Calculated properties

compound & symmetry & theory & remark & net magnetization [μB/atom] & lab value \\
\hline
potassium octafluororhenate(VI) & Pnma & r²SCAN+rVV10 & the magnetic order is undecided & 0.09 & - \\
Zr2ScN2 & R-3m & r2SCAN meta-GGA & - & 0.09 & - \\
niobium monoarsenide & Fm-3m & r2SCAN meta-GGA & - & 0.00 & - \\
Pt8Ru & I4/mmm & r2SCAN meta-GGA & - & 0.62 & - \\
Ru2Y2Si & C2/c & r2SCAN meta-GGA & - & 0.00 & - \\
VCo2Se3 & P21/m & r2SCAN meta-GGA & the magnetic order is undecided & 0.00 & - \\
FeNiPt2 & P4/mmm & r2SCAN meta-GGA & - & 1.29 & - \\
Cu2ZnSiSe2S2 & Pc & r2SCAN meta-GGA & - & 0.00 & - \\
K16Na16Te16SeO47 & P1 & r2SCAN meta-GGA & - & 0.00 & - \\
Rh2Sm3Ge3 & Cmcm & r2SCAN meta-GGA & 4f moments left out & 0.00 & - \\
Mg2Ti4O9 & P-3c1 & r2SCAN meta-GGA & the magnetic order is undecided & 0.13 & - \\
Zr3Sn2 & P4/mbm & r2SCAN meta-GGA & - & 0.00 & - \\
Bi2SbS4Br & C2/m & r²SCAN+rVV10 & - & 0.00 & - \\
ordered AlSb0.5P0.5 & I-42d & HSE06 hybrid DFT & - & 0.00 & - \\
V6CoGa & Pm-3 & r2SCAN meta-GGA & - & 0.00 & - \\
Pr2PdO4 & Cmce & r2SCAN meta-GGA & 4f moments left out & 0.00 & - \\
TlHo3N & Pm-3m & r2SCAN meta-GGA & 4f moments left out & 0.00 & - \\
Sn(PO4)F & Pnma & r2SCAN meta-GGA & - & 0.00 & - \\
Ag3MnF7 & Cm & r²SCAN+rVV10 & - & 0.00 & - \\
lanthanum diselenide & P21/c & r²SCAN+rVV10 & - & 0.00 & - \\
Al8Zn16Cu7LiS32 & I-42m & B3LYP & - & 0.00 & - \\
Au2LaKSb2 & P-3m1 & r2SCAN meta-GGA & - & 0.00 & - \\
Zn2MgTe3 & Cc & r²SCAN+rVV10 & - & 0.00 & - \\
cubic europium titanium oxide & - & r²SCAN+rVV10 & - & 0.00 & EuTiO3 (I4/mcm): saturation moment per atom = 1.386 μB (powder, in a saturating field, 1.3 K, saturation magnetisation above 1.4 T) \\